2H-CSi, +2.4% axial strain along [1-100] at fixed cross-section | HSE06@PBE | computed direct gap E<sub>g</sub>,dir: 4.856 eV; vs lab value: unstrained CSi (3C, F-43m): smallest direct gap 6.0 eV (298 K)
PbHfO2S (space group P4/mmm) | AM05 | computed direct gap E<sub>g</sub>,dir: 1.427 eV
AlBNAs (space group P3m1) | GW (G0W0 from PBE) | computed direct gap E<sub>g</sub>,dir: 1.278 eV
monoclinic O<sub>2</sub>Si (space group C2, no. 5) | HSE06+D3(BJ)-ATM | computed direct gap E<sub>g</sub>,dir: 7.421 eV; vs lab value: O2Si (P42/mnm): optical gap 8.75 eV (single crystal, 290 K, optical absorption threshold)